Calculated properties

| formula | symmetry | case | theory | remark | theoretical E_gap [eV] | measured |
|---|---|---|---|---|---|---|
| Na2MnScO3F | R3m | - | r²SCAN+U | - | 2.64 | - |
| Ti2AgS4 | Fd-3m | - | r²SCAN | - | 0.00 | - |
| FeMnCsTe3 | C2221 | - | HSE06 | - | 1.13 | - |
| Lu2O2S | P63/mmc | - | r²SCAN | - | 3.38 | Lu2O2S (P-3m1): optical gap = 4.48 eV (at an unstated temperature, by diffuse reflectance, on a powder) |
| Sc2LuO3Cl3 | Pmmn | - | r²SCAN+rVV10 | - | 4.86 | - |
| CsC2N3 | P1 | - | HSE06 | - | 3.87 | - |
| VCu2NaSe4 | P1 | start: r²SCAN | GW (G₀W₀@r²SCAN) | - | 1.56 | - |
| NaSbS2 | Cc | - | HSE06 | - | 1.66 | NaSbS2 (C2/c): optical gap = 1.73 eV (at room temperature, by diffuse reflectance, on a powder) |
| TmLiO2 | I41/amd | - | HSE06 | 4f levels left out | 6.01 | - |
| α-quartz GeO2 | - | - | r²SCAN+U+rVV10 | - | 4.19 | band gap = 6.6 eV (hexagonal, quartz type) |
| Cs2Sr2O6 | P63/m | - | r²SCAN | - | 2.50 | - |
| VTa3Te2 | Pmma | without spin polarization | r²SCAN+rVV10 | - | 0.00 | - |
| Sn4CdRu | I4/mcm | - | HSE06 | - | 0.00 | - |
| In2CuAgS4 | I-4 | - | HSE06 | - | 1.32 | - |
| AgP2 | P21/c | - | r²SCANh | - | 1.28 | - |
| Zn4PdBa5 | P-1 | - | r²SCAN | - | 0.00 | - |